Calculated properties

In6PAs3Sb2 [P3m1], neutral As-on-In antisite defect (site 1 of 6), 36-atom host supercell by PBE → average outward breathing displacement of the defect's nearest neighbours -0.080 angstrom, maximum change in position of a host atom 0.161 angstrom
ZnTiSb2 [R3m] by PET-OMat-S+D3(BJ) (machine-learned potential) → volume 24 Å^3/atom
Pt2Ge3 [Pnma] by PET-OMat-S (machine-learned potential) → volume 18 Å^3/atom
diamond-cubic Ge [Fd-3m], (110) slab, 10.0 Å thick hydrogen-passivated film by PBEsol → centre-to-centre vertical distance between the film's highest and lowest atoms other than hydrogen 7.951 angstrom, minimum interatomic distance excluding H atoms 2.441 angstrom
TiSi, (100) film, about 10 Å thick by SCAN → DOS within ~0.2 eV of EF 0.498 states/eV per atom
Pt6GeSi5 [Pm] by r2SCAN → DOS within ~0.4 eV of EF 0.175 states/eV per atom
Sc2AlN3 [Immm], (010) slab, 8.9 Å slab by LDA (remark: doubtful: it includes the strain energy of another functional's geometry) → surface energy σ 1.4 J m⁻²
L12 MnNi3 [Pm-3m], (111) slab, 8.2 Å slab by LDA → DOS within ~0.2 eV of EF 1.073 states/eV per atom, spin polarization near EF -39.97 %, maximum local spin moment 3.914 Bohr magnetons
hexagonal Pd2Ge [P-62m] by PBEsol → E_form -0.6 eV per atom
FeCoNi [Imm2] by MEAM (force field) → compression modulus 200 GPa [observed: FeCoNi (alloy, Fm-3m): bulk modulus = 177 GPa (from single-crystal sound velocities)]
PtPdSi2 [P2_1/m], (001) slab, 6.1 Å slab by PBE → surface energy σ 1.5 J m⁻²
HfGeO4 [Cmmm], N-for-O substitution (next to 1 Ge and 2 Hf), 6.25% N substitution by AM05 → total spin magnetic moment of the cell 0.999 Bohr magnetons, maximum local spin moment 0.474 Bohr magnetons
MnCrAl2O4Cl4 [Fmm2] by HSE06 → magnetic moment per atom 0.6 μB per atom
CdPbO2 [P4mm], free-standing 2D crystal, 4-layer-thick film by LDA (remark: doubtful) → valence band maximum below the vacuum level 3.7 eV
TiMoWReS8 [Pmm2] by PBE (remark: doubtful: it includes the strain energy of another functional's geometry) → enthalpy of mixing ΔH_mix from the Pmm2 end members TiMo2ReS8 and TiW2ReS8 2.800 meV atom⁻¹
Mg3SSeTe [Imm2], (100) slab, 10.7 Å slab by PBEsol → conduction band minimum below the vacuum level 3.5 eV
TiW2NbSi4 [Pmm2], neutral Ti-on-W antisite defect (next to 4 Nb, 6 Si and 2 W), 32-atom host supercell by r2SCAN → average outward breathing displacement of the defect's nearest neighbours 0.023 angstrom, maximum change in position of a host atom 0.060 angstrom
PdNb2S6 [C2/m], free-standing 2D crystal, 2-layer-thick film by rev-vdW-DF2 → DOS within ~0.2 eV of EF 0.173 states/eV per atom
WSeTe [P63mc], sheet, 1 layer by rVV10 → mean distance to the closest neighbouring atom 2.644 angstrom, vertical height h between the lowest and highest atoms 3.532 angstrom, lattice parameter a 3.469 angstrom
tetragonal WSi2 [I4/mmm], (110) surface, 9.1 Å film by PBE → electron work function 4.3 eV [observed: WSi2 (I4/mmm): work function = 4.62 eV]
InGa2P3 [Cm], As-for-P substitution (next to 3 Ga and 1 In), -3.6% (11-20) biaxial strain ({110} of the parent cubic lattice), 1 out of 12 replaced by r2SCAN → substitution energy 0.1 eV
Te2GeO6 [P2_1/c], (010) slab, 13.8 Å slab by PBEsol → valence band maximum below the vacuum level 6.8 eV
NbSiP [P4/nmm] by PBEsol → lattice parameter a 3.399 angstrom, length of lattice vector c 7.716 angstrom
ZrBe5 [R32] by PET-OMAD-S (machine-learned potential) (remark: doubtful: the cell and its end members may not have kept one structure) → ΔE_mix vs. P63/mmc Be and P63/mmc Zr 334.2 meV atom⁻¹